Computed values

Calculations on B2 GaIr with r²SCAN yield an energy of formation of -0.4 eV per atom. Experiment gives it a formation enthalpy of -86.6 kJ/mol (298 K, direct synthesis calorimetry).

Calculations on CaSSe4 (Cmcm) with MACE-MPA-0 (machine-learned potential) yield an energy of formation of -0.5 eV per atom.

Calculations on AgFe₃ (Pm-3m, #221) with PW91 (remark: doubtful: it includes the strain energy of another functional's geometry) yield an energy of formation of 0.4 eV per atom.

With SCAN, we obtain for ordered Mo₀.₅W₀.₅C (R-3m, #166) (remark: doubtful: it includes the strain energy of another functional's geometry) an energy of formation of 0.3 eV per atom.

With r²SCAN, we obtain for MoTaN₂ (P6₃/mmc, #194) an energy of formation of -0.9 eV per atom.

Calculations on ZnLiP (F-43m, #216) with PET-OMAD-S (machine-learned potential) yield an energy of formation of -0.6 eV per atom.

With MACE-MPA-0 (machine-learned potential), we obtain for ScV (Pm-3m, #221) (remark: not the ground state) an energy of formation of 0.4 eV per atom.

With r²SCAN, we obtain for Pt2CuAg (P4/mmm) an energy of formation of 0.0 eV per atom.

Calculations on YLa₃N (Pm-3m, #221) with r²SCAN yield an energy of formation of -0.6 eV per atom.

Calculations on MoTiN₂ (P-6m2, #187) with r²SCAN yield an energy of formation of -1.2 eV per atom.

With r²SCAN, we obtain for TiSiC₂ (P-4m2, #115) (remark: doubtful: it includes the strain energy of another functional's geometry) an energy of formation of -0.2 eV per atom.

Calculations on TaHfC₂ (P-6m2, #187) with optB88-vdW yield an energy of formation of -0.7 eV per atom.

Calculations on ordered CoGe₀.₂₅Si₀.₇₅ (R3, #146) with DFT-LDA yield an energy of formation of -0.6 eV per atom.

Calculations on HfVCSi (P4/mmm) with r²SCAN yield an energy of formation of 0.1 eV per atom.

With DFT-LDA, we obtain for Al₃P₂Sb (P3m1, #156) an energy of formation of -0.4 eV per atom.

Calculations on TiTaSi (P3m1, #156) with PET-OMAD-S (machine-learned potential) yield an energy of formation of -0.2 eV per atom.

Calculations on Ti₂ZrN₃ (P-3m1, #164) with r²SCAN yield an energy of formation of -1.9 eV per atom.

Calculations on MgZnSn (F-43m) with PET-OMAD-S (machine-learned potential) yield an energy of formation of -0.1 eV per atom.

Calculations on AlB₂ (P6/mmm, #191) with r²SCAN yield an energy of formation of 0.0 eV per atom. Experiment gives AlB2 (P6/mmm) a formation enthalpy of -67 kJ/mol (hexagonal).

With GGA-PBE, we obtain for Al₃N₂Sb (P3m1, #156) an energy of formation of -0.7 eV per atom.

Calculations on VMoC₂ (R3m, #160) with PET-MAD-S 1.6 (machine-learned potential) yield an energy of formation of 0.2 eV per atom.

Calculations on BAl₂AsSb₂ (I-4m2, #119) with AM05 (remark: doubtful: it includes the strain energy of another functional's geometry) yield an energy of formation of 0.1 eV per atom.

Calculations on WSiC₂ (P6₃mc, #186) with r²SCAN yield an energy of formation of 0.2 eV per atom.

With GGA-PBEsol, we obtain for HfZrW2N4 (I-4m2) an energy of formation of -0.9 eV per atom.